DFT results

GGA-PBEsol predicts that a (10-10) slab of HfPtGe (No. 189) (film 17.4 angstroms in thickness) has a density of states within about 0.2 eV of the Fermi level of 0.574 states/eV per atom.
GGA-PBEsol predicts that a (1 0 0) slab of NaLiSeO4 (No. 82) (film 7.9 angstroms in thickness) has an ionization potential of 7.5 eV.
GGA-PBEsol gives GeSc2Te4 (No. 82) an elastic constant C44 of 4.54 GPa, a Poisson's ratio (Hill average) of 0.398, a longitudinal speed of sound in a polycrystal of 2.384 km/s, a transverse speed of sound in a polycrystal of 0.983 km/s and an elastic Debye temperature of 101.3 K.
r²SCAN predicts that a (11-20) slab of TaMo2CN2 (No. 187) (film 4.3 angstroms in thickness) has a surface energy of 3.2 J/m2.
HISS predicts that a (0 1 0) slab of Pb3CdSeTe3 (No. 38) (film 13.2 angstroms in thickness) (remark: doubtful: the cell's symmetry or starting geometry may have kept it from a lower structure) has an electron affinity of 4.4 eV.
HSE gives a (11-20) slab of NiAgAl3 (No. 160) (film 5.7 angstroms in thickness) a work function of 4.3 eV.
BEEF-vdW gives the neutral Vac_Pt defect in La2PtSi2 (No. 12) (30-atom supercell, elemental reference states) (remark: doubtful: it includes the strain energy of another functional's geometry) a formation energy of 2.8 eV.
HSE predicts that a (0 1 0) slab of HgZn2SSe2 (No. 8) (film 6.0 angstroms in thickness) has an ionization potential of 6.2 eV.
r²SCAN gives a (11-20) slab of Pb2TaRuO6 (No. 148) (film 5.6 angstroms in thickness) a magnetic moment of 0.1 μB/atom.
GGA-PBEsol predicts that Ta substituting for Sr in SrLa4 (I4/mmm) (1 in 5) has a density of states within about 0.4 eV of the Fermi level of 1.494 states/eV per atom.
HSE gives a (110)-oriented slab of YPtPdIn (approx. thickness 12 Å, Ga instead of the outermost In) a density of states within about 0.2 eV of the Fermi level of 0.478 states/eV per atom.
r2SCAN+D3(BJ)-ATM gives Mg2CdZn5O8 (No. 160) a theoretical widest gap near the Fermi level of 0.720 eV and a theoretical gap between filled and empty levels of 0.720 eV.
HSE gives CaZnSi2N4 (No. 82) a theoretical band gap of 4.1 eV.
HSE12s gives a (1 0 0) slab of TaCo3 (No. 139) (film 9.0 angstroms in thickness) a theoretical band gap of 0.0 eV.
GGA-PBEsol predicts that Ag substituting for Ru in CaRuRhC2 (I-4m2) (1 in 5) has a substitution energy of 2.3 eV.
HSE predicts that a (0 0 1) slab of Sc2SiSe (No. 63) (film 3.7 angstroms in thickness) has a work function of 3.3 eV.
v2-sregTM predicts that TaTi3Cu6Ga2 (No. 8) has a density of states within about 0.4 eV of the Fermi level of 0.847 states/eV per atom, a spin polarisation near the Fermi level of 0.12 % and a largest spin moment on one atom of 0.739 μB.
GGA-PBEsol gives terbium dialuminide (No. 141) a volume of 20 Å³/atom.
LDA gives the neutral Vac_Mg defect in MgScNi4 (No. 216) (24-atom supercell, elemental reference states) (remark: doubtful: it includes the strain energy of another functional's geometry) a formation energy of 2.3 eV.
r²SCAN gives the (10-10) surface of Mg2Co3Ga (P63/mmc) (12.6 Å film) (remark: doubtful: it includes the strain energy of another functional's geometry) a surface energy of 1.8 J/m2.
SG4 predicts that wurtzite aluminum nitride (No. 186) has a volume of 10 Å³/atom. In experiments on it, the volume is 10.43 Å³/atom (diffraction).
SCAN+rVV10 predicts that the Mn_Al defect (next to 1 C and 3 N) in Al6C3N2 (No. 166) (1 out of 24) (remark: doubtful: it includes the strain energy of another functional's geometry) has a substitution energy of 2.2 eV.
GGA-PBEsol predicts that the neutral Vac_O defect (1-fold site) in KPuCO5 (No. 194) (48 atoms/cell) (remark: doubtful) has a largest spin moment on one atom of 3.450 μB.
PET-MAD-S 1.6 (machine-learned potential) gives Ba2Rh (P-3m1) a bulk modulus of 12 GPa.